Computed values

compound & symmetry & case & measured & method & atomic volume [Å³ per atom] \\
\hline
monoclinic La$_{2}$Y$_{2}$PSbBi$_{2}$ & P2/m, #10 & (100) plane strained biaxially by +2.4% & - & r2SCAN & 32.3 \\
orthorhombic MoNi$_{5}$ & Cmmm, #65 & - & - & r2SCAN & 11.2 \\
A15 Ti$_{3}$Pd & - & - & - & N12 & 15.7 \\
trigonal CaCd$_{2}$Sb$_{2}$ & P-3m1, #164 & 2 GPa & CaCd2Sb2 (P-3m1) at ambient pressure: volume = 28.44 Å³/atom (diffraction) & vdW-DF-cx & 27.2 \\
V3TiRh2 & P4mm & - & - & PET-OMat-S (machine-learned potential) & 14.1 \\
CaFe2O4-type strontium indate & - & (001) plane strained biaxially by -0.8% & unstrained SrIn2O4 (Pnma): volume = 13.10 Å³/atom (diffraction) & PET-MAD-S 1.6+D3(BJ) (machine-learned potential) & 13.0 \\
monoclinic WTiSi$_{2}$ & P2$_{1}$/m, #11 & - & - & HSE06 & 14.3 \\
monoclinic Ba$_{3}$SrAu$_{4}$Sn$_{2}$ & C2, #5 & - & - & PBEsol & 28.5 \\
tetragonal ordered Rb$_{1.5}$K$_{0.5}$Te & P-4m2, #115 & - & - & PBEsol+D3 & 47.3 \\
Rb3AsSe4 & I-43m & - & - & vdW-DF2 & 37.5 \\
tetragonal Rb$_{2}$NaZrOF$_{5}$ & I4mm, #107 & - & - & AM05 & 17.2 \\
monoclinic gadolinium pyrosilicate & C2/m, #12 & 10 GPa & Gd2Si2O7 (P-1) at ambient pressure: volume = 12.29 Å³/atom (diffraction) & PBEsol & 12.4 \\